{"compound": "tetragonal LaBiAl2O6", "space_group": "I-42m, tetragonal", "method": "PBE", "mean electronic relative permittivity": 5.969}
{"compound": "orthorhombic InGa2P3", "space_group": "Imm2, orthorhombic", "method": "PBE", "remark": "doubtful: it includes the strain energy of another functional's geometry", "formation energy [eV/atom]": -0.34}
{"compound": "zinc-blende SiGe", "system": "(110) surface, 9.9-Å-thick slab passivated with hydrogen", "method": "HSE06@PBE", "ionization potential [eV]": 4.88}
{"compound": "In", "space_group": "Im-3m", "system": "Zn substituting for In, 1 in 32", "method": "PET-OMat-S (machine-learned potential)", "substitution energy [eV]": 0.28}
{"compound": "trigonal GaIn2AsSb2", "space_group": "P3m1, trigonal", "system": "neutral In interstitial, 24-atom host supercell, chemical potentials taken from the elemental phases", "method": "LDA", "remark": "doubtful: it includes the strain energy of another functional's geometry", "formation energy [eV]": 0.74}
{"compound": "cubic Co", "space_group": "Fm-3m, cubic", "system": "(111) surface, 8.1 Å thick film", "method": "r2SCAN", "work function [eV]": 5.11, "experimental value": "Co (fcc, Fm-3m): work function 5 eV"}
{"compound": "Mg2CdZnO4", "space_group": "P1", "system": "neutral Zn vacancy (site 1 of 2), 32-atom cell", "method": "PBE", "mean outward shift of the defect site's first shell of neighbours [Å]": 0.230, "largest shift of a host atom [Å]": 0.332}
{"compound": "Cd3ZnS4", "space_group": "P3m1", "system": "neutral Cd vacancy (site 1 of 3), 32-atom cell", "method": "PBE", "remark": "doubtful: the moment doesn't fit the electron count, so bands are partly filled on this k-mesh", "net spin moment of the cell [μB]": 1.497, "largest spin moment on one atom [μB]": 0.431}
{"compound": "bcc Fe", "space_group": "Im-3m, cubic", "system": "(111) surface, 7.2 Å thick film", "method": "PBEsol", "remark": "doubtful", "density of states within about 0.2 eV of the Fermi level [states/eV per atom]": 1.164, "spin polarisation near the Fermi level [%]": -0.63}
{"compound": "tetragonal MgNb2O6", "space_group": "P-421m, tetragonal", "system": "(100) surface, 9.5 Å thick film", "method": "PBEsol", "ionization potential [eV]": 7.52}
{"compound": "rhombohedral Al2O3", "space_group": "R-3, rhombohedral", "system": "(11-20) surface, 9.6 Å thick film", "method": "SevenNet-0+D3(BJ) (machine-learned potential)", "surface energy [J/m2]": 1.98, "experimental value": "Al2O3 (phase not stated): mean surface energy 0.905 J/m² (face)"}
{"compound": "monoclinic Sn2S3Se", "space_group": "P21/m, monoclinic", "method": "r2SCAN", "remark": "doubtful: it includes the strain energy of another functional's geometry", "formation energy [eV/atom]": -0.49}
{"compound": "Ba2TeS5", "space_group": "Cmm2", "method": "PBEsol", "electron effective mass [m_e]": 0.43}
{"compound": "trigonal ZnSiN2", "space_group": "P3m1, trigonal", "system": "(11-20) surface, 7.6 Å thick film", "method": "PBEsol", "electron affinity [eV]": 4.15}
{"compound": "tetragonal BaSrCa8", "space_group": "P4/m, tetragonal", "system": "(110) surface, 18.6 Å thick film", "method": "r2SCAN", "density of states within about 0.2 eV of the Fermi level [states/eV per atom]": 1.257}
{"compound": "tetragonal BaFe2As2", "space_group": "I4/mmm, tetragonal", "method": "CHGNet 0.3.0 (machine-learned potential)", "volume [Å³/atom]": 20.1, "experimental value": "volume 20.43 Å³/atom (293 K, diffraction)"}
{"compound": "monoclinic HfTiO4", "space_group": "Pc, monoclinic", "system": "neutral Ti on the Hf site, calculated in a cell of 24 atoms", "method": "PBEsol", "mean outward shift of the defect site's first shell of neighbours [Å]": -0.046, "largest shift of a host atom [Å]": 0.149}
{"compound": "cubic Ba", "space_group": "Im-3m, cubic", "method": "PET-MAD-S 1.6 (machine-learned potential)", "volume [Å³/atom]": 63.0, "experimental value": "volume 63.44 Å³/atom (300 K, diffraction)"}
{"compound": "C49 TiSi2", "space_group": "Cmcm", "method": "PBE", "density of states within about 0.4 eV of the Fermi level [states/eV per atom]": 0.285}
{"compound": "cubic Y2CaSe4", "space_group": "Fd-3m, cubic", "method": "PBE", "computed band gap [eV]": 2.16}
{"compound": "orthorhombic NiCuZn2", "space_group": "Pmmm, orthorhombic", "system": "biaxially strained by -2.4% in the (010) plane (tetragonal {001})", "method": "PBE", "lattice constant a [Å]": 2.633, "lattice constant b [Å]": 3.558, "lattice constant c [Å]": 5.303}
{"compound": "chalcopyrite CuGaSe2", "system": "Pb-for-Cu substitution, -1.6% biaxial strain in the (001) plane, 1/8 doping", "method": "PBEsol", "substitution energy [eV]": 1.86}
{"compound": "fcc Ir", "space_group": "Fm-3m, cubic", "method": "PET-MAD-S 1.6 (machine-learned potential)", "volume [Å³/atom]": 14.3, "experimental value": "volume 14.15 Å³/atom (diffraction)"}
{"compound": "tetragonal Al3As2Bi", "space_group": "I-4m2, tetragonal", "method": "PBEsol", "formation energy [eV/atom]": -0.21}
{"compound": "monoclinic CaMgTe4", "space_group": "P21/c, monoclinic", "method": "GLLB-SC", "remark": "doubtful", "electron effective mass [m_e]": 0.86}
{"compound": "diamond cubic Si", "system": "neutral lattice vacancy, calculated in a cell of 32 atoms", "method": "HSE06", "computed widest gap near the Fermi level [eV]": 0.281, "computed gap between filled and empty levels [eV]": 0.000, "experimental value": "undoped Si (diamond cubic, Fd-3m): band gap 1.12 eV (300 K, absorptance spectroscopy with Tauc analysis)"}
{"compound": "orthorhombic PtNiSi2", "space_group": "Pmn21, orthorhombic", "system": "(100) surface, 3.5 Å thick film", "method": "PBE", "work function [eV]": 4.90}
{"compound": "double perovskite Sr2NiMoO6", "space_group": "I4/m, tetragonal", "system": "neutral missing Sr atom, calculated in a cell of 40 atoms", "method": "PBEsol", "computed gap between filled and empty levels [eV]": 0.000}
{"compound": "rhombohedral Cd2PI", "space_group": "R3m, rhombohedral", "system": "(11-20) surface, 8.7 Å thick film", "method": "PBEsol", "ionization potential [eV]": 5.35}
{"compound": "LiYS2", "space_group": "R-3m", "system": "(11-20) surface, 7.7 Å film", "method": "PBEsol", "ionization potential [eV]": 5.04}
{"compound": "hexagonal NbWS2Se2", "space_group": "P-6m2, hexagonal", "system": "neutral W on the Nb site, 24-atom host supercell, chemical potentials taken from the elemental phases", "method": "PBE+D3(BJ)", "formation energy [eV]": 0.68}
{"compound": "trigonal PbAs2O6", "space_group": "P-31m, trigonal", "method": "PBEsol", "shear modulus (Hill average) [GPa]": 55.65, "Young's modulus (Hill average) [GPa]": 144.8, "elastic constant C11 [GPa]": 255.2, "elastic constant C12 [GPa]": 109.1, "elastic constant C13 [GPa]": 71.78, "elastic constant C33 [GPa]": 139.9}